Computed values

Task: estimate the r2SCAN result for Li2OsSi3 [#194].
Answer: volume 14.2 Å^3/atom

Q: What does r2SCAN give for FeGaO3 [#8]?
A: The volume is 10.8 Å^3/atom.

Q: What does r2SCAN+rVV10 give for Lu2SnTe4 [C2/c]?
A: The volume is 33.3 Å^3/atom.

Q: What does r2SCAN give for ThAg2P2 [#164]?
A: The volume is 21.1 Å^3/atom.

Q: What does r2SCAN give for SrFeO(BO3) [#174]?
A: The volume is 12.0 Å^3/atom.

Q: What does r2SCAN give for NaGeH3 [#160]?
A: The volume is 18.2 Å^3/atom.

Task: estimate the r2SCAN+D4 result for Si5N2S3Cl10 [#1].
Answer: volume 25.9 Å^3/atom

Task: estimate the r2SCAN+rVV10 result for Na2GeSe3 [#9].
Answer: volume 27.6 Å^3/atom

Q: What does r2SCAN+U give for CsCoO2 [I-42d]?
A: The volume is 17.9 Å^3/atom.

Q: What does r2SCAN give for GdCrC2 [#38]?
A: The volume is 13.2 Å^3/atom.

Task: estimate the r2SCAN result for Zr2BeAl3 [#194].
Answer: volume 16.6 Å^3/atom

Task: estimate the r2SCAN result for ScZnGa [Pnma].
Answer: volume 17.3 Å^3/atom

Task: estimate the PBE result for ScTaAlC [#186].
Answer: volume 15.7 Å^3/atom

Task: estimate the r2SCAN result for YGaAl [#62].
Answer: volume 20.5 Å^3/atom

Task: estimate the PBE result for GeSi3Te6 [R-3m].
Answer: volume 54.8 Å^3/atom

Q: What does r2SCAN give for U5ON4 [P-1]?
A: The volume is 14.7 Å^3/atom.

Task: estimate the PBE result for U4Rh7Sb6 [#229].
Answer: volume 20.3 Å^3/atom

Task: estimate the r2SCAN result for YAuAl [P-62m] (no spin).
Answer: volume 20.8 Å^3/atom

Task: estimate the r2SCAN+rVV10 result for Ti2TaS6 [#162].
Answer: volume 19.4 Å^3/atom

Q: What does r2SCAN+rVV10 give for CsNi2Se3 [#166]?
A: The volume is 24.9 Å^3/atom.

Q: What does r2SCAN give for Mn2RhZn [I4/mmm]?
A: The volume is 14.1 Å^3/atom.

Task: estimate the r2SCAN+rVV10 result for ordered Cs0.25Rb0.75F [#221].
Answer: volume 23.1 Å^3/atom

Q: What does r2SCAN give for Mn2MoN3 [#194]?
A: The volume is 9.7 Å^3/atom.

Task: estimate the r2SCAN result for BaAl2Ge2 [#139].
Answer: volume 23.8 Å^3/atom
Measurements on it find a volume of 23.56 Å³/atom (diffraction).

Task: estimate the r2SCAN result for ScNb2B4 [#71].
Answer: volume 10.7 Å^3/atom

Q: What does r2SCAN give for P4SeS5 [C2221]?
A: The volume is 29.9 Å^3/atom.

Task: estimate the r2SCAN+rVV10 result for KBa2GdTe4 [I4/mmm].
Answer: volume 39.4 Å^3/atom

Q: What does HSE06 give for AuGaO2 [#166]?
A: The volume is 12.0 Å^3/atom.

Q: What does r2SCAN give for HfZrB8 [Amm2]?
A: The volume is 8.8 Å^3/atom.

Task: estimate the PBE result for BaHg2As2 [#164].
Answer: volume 28.7 Å^3/atom

Task: estimate the r2SCAN result for MnV2O7 [#148].
Answer: volume 15.2 Å^3/atom

Q: What does r2SCAN+rVV10 give for Ca4PbO5 [R-3m] (no spin)?
A: The volume is 14.4 Å^3/atom.